Computed values

With HSE06, we obtain for KTlSe2 (I4/mcm) a lattice constant a of 8.209 Å, a lattice constant c of 7.138 Å, a density of 5.543 g/cm³, a mean distance to the nearest neighbour of 2.892 Å and a shortest distance between two atoms of 2.681 Å.
Calculations on Pd substituting for Zn in ZnO (F-43m) (1 in 16) with r²SCAN yield a lattice constant a of 4.576 Å, a mean distance from the doped site to its 4 nearest neighbours of 2.153 Å and a change in volume per atom of 1.510 %.
With HSE06, we obtain for Cd5Hg2ZnS8 (P1) a lattice constant a of 4.125 Å, a lattice constant b of 7.900 Å and a lattice constant c of 12.84 Å.
Calculations on MgHOF (Pnma) with r²SCAN yield a lattice constant a of 10.06 Å, a lattice constant b of 3.072 Å and a lattice constant c of 4.588 Å. Experimentally, it has a = 10.13, b = 3.072, c = 4.676 Å (diffraction, on the paper's own axes).
Calculations on a Hg substitutional on In (HgIn) in InFeF3 (Pm-3m) (1 in 8) with r²SCAN yield a lattice constant a of 4.149 Å, a mean distance from the doped site to its 12 nearest neighbours of 3.056 Å and a change in volume per atom of -0.273 %.
With HSE06, we obtain for S substituting for O (5-fold site) in Sr3V2O8 (R-3m) (1 in 32) a lattice constant a of 5.763 Å, a lattice constant c of 20.02 Å, a mean distance from the doped site to its nearest neighbour of 2.149 Å and a change in volume per atom of 2.981 %.
Calculations on Pt substituting for Zn in LiNbO3-type ZnTiO3 (R3c) (1 in 8) with HSE06 yield a lattice constant a of 5.073 Å, a lattice constant c of 13.85 Å, a mean distance from the doped site to its 6 nearest neighbours of 2.230 Å and a change in volume per atom of 1.926 %.
Calculations on a Cu substitutional on Ir (CuIr) in Ir4Ni (C2/m) (1 in 24) with GGA-PBEsol yield a lattice constant a of 8.434 Å, a lattice constant b of 3.759 Å, a lattice constant c of 5.958 Å, a mean distance from the doped site to its 12 nearest neighbours of 2.658 Å and a change in volume per atom of -0.555 %.
Calculations on an As substitutional on Sn (AsSn) (site 2 of 3) in Pd5Sn7 (I4mm) (1 in 21) with r²SCAN yield a lattice constant a of 8.716 Å, a lattice constant c of 6.623 Å, a mean distance from the doped site to its 10 nearest neighbours of 3.005 Å and a change in volume per atom of -0.626 %.
Calculations on Pb4CdSe2Te3 (Cm) with HSE06 yield a lattice constant a of 7.704 Å, a lattice constant b of 4.447 Å and a lattice constant c of 18.29 Å.
Calculations on a Ba substitutional on La (BaLa) (next to 4 Ga and 10 La) in La8FeGa2 (P-1) (1 in 24) with r²SCAN yield a lattice constant a of 5.463 Å, a lattice constant b of 6.799 Å, a lattice constant c of 9.698 Å, a mean distance from the doped site to its 14 nearest neighbours of 3.741 Å and a change in volume per atom of 1.222 %.
With r²SCAN, we obtain for Bi substituting for Zn in spinel ZnGa2O4 (Fd-3m) (1 in 4) a lattice constant a of 8.511 Å, a mean distance from the doped site to its 4 nearest neighbours of 2.201 Å and a change in volume per atom of 6.743 %.
With r²SCAN, we obtain for Sc substituting for Zr (next to 8 In, 1 Mg and 3 Zr) in MgZr5In6 (P-1) (1 in 10) a lattice constant a of 5.454 Å, a lattice constant b of 6.278 Å, a lattice constant c of 8.279 Å, a mean distance from the doped site to its 12 nearest neighbours of 3.139 Å and a change in volume per atom of 0.086 %.
Calculations on a Mn substitutional on Co (MnCo) in Cr2Co (I4/mmm) (1 in 9) with GGA-PBEsol yield a lattice constant a of 2.419 Å, a lattice constant c of 11.07 Å, a mean distance from the doped site to its 12 nearest neighbours of 2.449 Å and a change in volume per atom of 0.389 %.
Calculations on a Mn substitutional on Fe (MnFe) (site 2 of 2) in Fe4CoNi15 (P4/mmm) (12.5% Mn) with r²SCAN yield a lattice constant a of 3.504 Å, a lattice constant c of 17.64 Å, a mean distance from the doped site to its 12 nearest neighbours of 2.501 Å and a change in volume per atom of 0.359 %.
Calculations on an Au substitutional on W (AuW) in 2H-tungsten telluride (1 in 8) with r2SCAN+rVV10 yield a lattice constant a of 3.536 Å, a lattice constant c of 14.55 Å, a mean distance from the doped site to its 6 nearest neighbours of 2.921 Å and a change in volume per atom of 2.653 %.
Calculations on an Al substitutional on Sn (AlSn) (site 1 of 3) in ZrSn3S8 (P3m1) (1 in 9) with r2SCAN+D3(BJ) yield a lattice constant a of 3.656 Å, a lattice constant c of 23.18 Å, a mean distance from the doped site to its 6 nearest neighbours of 2.447 Å and a change in volume per atom of -2.889 %.
Calculations on Au3In5Sn (Imm2) with r²SCAN yield a lattice constant a of 4.651 Å, a lattice constant b of 13.97 Å, a lattice constant c of 6.639 Å, a density of 9.883 g/cm³, a mean distance to the nearest neighbour of 2.846 Å and a shortest distance between two atoms of 2.836 Å.
Calculations on a Si substitutional on P (SiP) in HfP2S6 (Fdd2) (1 in 8) with r²SCAN yield a lattice constant a of 7.962 Å, a lattice constant b of 11.51 Å, a lattice constant c of 21.74 Å, a mean distance from the doped site to its 4 nearest neighbours of 2.155 Å and a change in volume per atom of -0.172 %.
With HSE06, we obtain for a Sr substitutional on Cd (SrCd) in cubic cadmium selenide (F-43m) (1 in 16) a lattice constant a of 6.191 Å, a mean distance from the doped site to its 4 nearest neighbours of 2.944 Å and a change in volume per atom of 2.310 %.
Calculations on Cu4In3Sn3Bi2 (Cm) with r²SCAN yield a lattice constant a of 7.800 Å, a lattice constant b of 4.502 Å, a lattice constant c of 15.70 Å, a density of 8.380 g/cm³, a mean distance to the nearest neighbour of 2.752 Å and a mean distance from Bi to its 4 nearest neighbours of 2.863 Å.
Calculations on IrRh5S8 (I-4m2) with r²SCAN yield a lattice constant a of 6.929 Å and a lattice constant c of 9.799 Å.
With r2SCAN+rVV10, we obtain for a Te substitutional on Se (TeSe) (site 2 of 5) in Zr2Sn2S3Se5 (P3m1) (1 in 20) a lattice constant a of 3.763 Å, a mean distance from the doped site to its 3 nearest neighbours of 2.891 Å and a change in volume per atom of 0.968 %.
Calculations on a Na substitutional on Ca (NaCa) (site 1 of 2) in Ca3MnN4 (Pmn2_1) (1 in 12) with r²SCAN yield a lattice constant a of 7.592 Å, a lattice constant b of 6.300 Å, a lattice constant c of 5.145 Å, a mean distance from the doped site to its 5 nearest neighbours of 2.577 Å and a change in volume per atom of -0.385 %.
Calculations on Pb substituting for Ga in LaRhGa (P4/nmm) (1 in 8) with r²SCAN yield a lattice constant a of 4.365 Å, a lattice constant c of 7.242 Å, a mean distance from the doped site to its 4 nearest neighbours of 2.791 Å and a change in volume per atom of 2.165 %.
Calculations on RuCo5Cu2 (P-6m2) with r²SCAN yield a lattice constant a of 2.527 Å and a lattice constant c of 16.53 Å.
With r²SCAN, we obtain for Ni2CuAl (Pmmm) a lattice constant a of 2.701 Å, a lattice constant b of 3.160 Å, a lattice constant c of 5.282 Å, a density of 7.659 g/cm³, a mean distance to the nearest neighbour of 2.462 Å and a shortest distance between two atoms of 2.462 Å.
With GGA-PBEsol, we obtain for Fe2CoGe (F-43m) a lattice constant a of 5.632 Å. As measured, it has a = 5.76 Å (polycrystal, 295 K, X-ray diffraction).
With r²SCAN, we obtain for a Li substitutional on Pd (LiPd) (next to 3 In and 9 Pd) in Pd2CuIn (P3m1) (25% Li) a lattice constant a of 2.949 Å, a lattice constant c of 8.543 Å, a mean distance from the doped site to its 12 nearest neighbours of 2.882 Å and a change in volume per atom of 1.258 %.
With r²SCAN, we obtain for La5As4Bi (R-3m) a lattice constant a of 4.435 Å and a lattice constant c of 54.77 Å.
With r²SCAN, we obtain for a Sb substitutional on Se (SbSe) (next to 1 Cd, 1 Mg and 2 Zn) in MgCdZn2Se4 (Cm) (1 in 16) a lattice constant a of 13.63 Å, a lattice constant b of 4.163 Å, a lattice constant c of 7.267 Å, a mean distance from the doped site to its 4 nearest neighbours of 2.701 Å and a change in volume per atom of 1.648 %.
With r²SCAN, we obtain for a Cd substitutional on Ag (CdAg) in YAgIn5 (P4/mmm) (1 in 4) a lattice constant a of 4.865 Å, a lattice constant c of 7.378 Å, a mean distance from the doped site to its 8 nearest neighbours of 2.934 Å and a change in volume per atom of 1.437 %.